monoclinic potassium lutetium tungstate in C2/c, #15 by SCAN => v_L 4.64 km/s, transverse sound velocity v_t 2.34 km/s, θ_D 328 K [expt.: Debye temperature = 303 K (calorimetric, T^3 term of the low-temperature heat capacity)]
B2 YMg by LAK => C33 65.1 GPa, C44 49.2 GPa, C66 49.2 GPa [expt.: C44 = 39 GPa]